DFT results

Mg4CdSnS6 in No. 10, in the unit cell of Mg4CdZnS6; DFT-HSE06; calculated band gap: 1.11 eV
ordered Hf0.5Ti2.5C2 in No. 156; DFT-PBEsol; lowest optical phonon at the zone centre (negative if imaginary): -36.22 cm⁻¹
Hf3IrAu2Al3 in No. 189; SCAN; density of states within about 0.2 eV of the Fermi level: 0.448 states/eV per atom
CH4N2Se in No. 14; HSE06+D3; calculated smallest direct gap: 4.902 eV
CuCd2ScTe4 in No. 42; WC; calculated band gap: 1.06 eV
CeAg3Sb2 in No. 164; DFT-PBEsol; formation energy: -0.33 eV/atom
D022 TiAl3; DFT (LDA); elastic constant C13: 48.50 GPa; elastic constant C33: 239.4 GPa; elastic constant C44: 102.4 GPa; Poisson's ratio (Hill average): 0.171; longitudinal speed of sound in a polycrystal: 8.313 km/s; transverse speed of sound in a polycrystal: 5.237 km/s; vs experiment: C13 = 45.5 GPa (tetragonal, single crystal), C33 = 217.5 GPa (tetragonal, single crystal), C44 = 92 GPa (tetragonal, single crystal), Poisson's ratio = 0.18
Ta3TiMo2Pt2 in No. 107; DFT (LDA) (remark: doubtful: it includes the strain energy of another functional's geometry); formation energy: -0.43 eV/atom
VRe2 in No. 227; BLYP; density of states within about 0.2 eV of the Fermi level: 0.984 states/eV per atom; spin polarisation near the Fermi level: -11.34 %; largest spin moment on one atom: 1.461 μB
TiRu2Ga in No. 225, in the unit cell of TiCo2Ga; DFT (LDA); density of states within about 0.2 eV of the Fermi level: 0.798 states/eV per atom; mean Fermi velocity: 3.712 10⁵ m/s
IrGe in No. 186; DFT-PBEsol; formation energy: 0.32 eV/atom; vs experiment: IrGe (Pnma): formation enthalpy = -0.3431 eV/atom (direct synthesis calorimetry)
MgCu2SiS4 in Pmn21, +0.75% biaxial strain in the (100) plane; DFT-PBEsol; mean electron effective mass: 0.23 m_e
Ag in No. 225, biaxially strained by -0.75% in the (110) plane; DFT (LDA); density of states within about 0.2 eV of the Fermi level: 0.269 states/eV per atom; mean Fermi velocity: 14.05 10⁵ m/s
RbCuWO4 in No. 82; DFT (LDA); calculated band gap: 1.71 eV
delta′-NbN, at 1.5 GPa, starting from the NiAs-type structure; PET-MAD-S 1.6 (machine-learned potential); volume: 10.8 Å³/atom; vs experiment: NbN (P63/mmc) at ambient pressure: volume = 10.55 Å³/atom (diffraction)
Ba2GeSe4 in No. 11; DFT-PBEsol; calculated band gap: 1.28 eV